DFT results

orthorhombic PdSe2 in Pbca by r2SCAN+rVV10 => exfoliation energy 26.4 meV/Å²
Ca3InP3 in Pnma by r2SCAN meta-GGA => energy of formation -1.16 eV per atom
Re2NiOs in Cmcm by r2SCAN meta-GGA => density 19.24 g/cm³, energy above competing phases 16 meV/atom, cohesive energy 7.05 eV/atom, states at Fermi level 0.54 per eV per atom
Cu3SiSe4 in I-42m by GGA-PBE => energy of formation -0.29 eV per atom
NpRhIrGaSi in P4/nmm by r2SCAN meta-GGA => density 12.02 g/cm³, energy above competing phases -23 meV/atom, cohesive energy 5.81 eV/atom, states at Fermi level 0.62 per eV per atom
MgC2 in C2/c by evGW0 => theoretical band gap 6.24 eV
CsYTe2 in P6_3/mmc by r2SCAN+rVV10 => theoretical band gap 1.61 eV
ZrMo2O8 in C2/m by r2SCAN+rVV10 => theoretical band gap 3.31 eV
Ho2S3 in Pnma by GGA-PBE => energy of formation -2.08 eV per atom
Ba3Cr2O8 in C2 by r2SCAN+U+rVV10 => largest atomic moment 0.77 μB, magnetisation 0.12 T, lead of parallel spins over the best other order 1 meV per magnetic atom
orthorhombic SnS in Pnma by r2SCAN meta-GGA => energy of formation -0.49 eV per atom [experiment: formation enthalpy -100 kJ/mol, or -0.518 eV/atom (298 K)]
Li6OS2 in Fm-3m by GGA-PBE => shear modulus 23 GPa, Young's modulus 57 GPa
Si2ON2 in C2/c, spin polarization neglected by r2SCAN meta-GGA => energy of formation -1.45 eV per atom [experiment: Si2ON2 (Cmc21): formation enthalpy -888 kJ/mol (powder, 298.15 K, Knudsen-cell mass spectrometry)]
LiLa2HO3 in Immm by r2SCAN meta-GGA => density 6.38 g/cm³, energy above competing phases -17 meV/atom, cohesive energy 5.69 eV/atom [experiment: density 6.4 g/cm³ (orthorhombic, approximate value)]
K2SnO3 in Cmcm by r2SCAN meta-GGA => energy to give off solid K2O 1.22 eV per formula unit
Lu6VSb2 in P-62m by GGA-PBE => density 9.51 g/cm³, energy above competing phases 32 meV/atom, cohesive energy 4.42 eV/atom, states at Fermi level 0.89 per eV per atom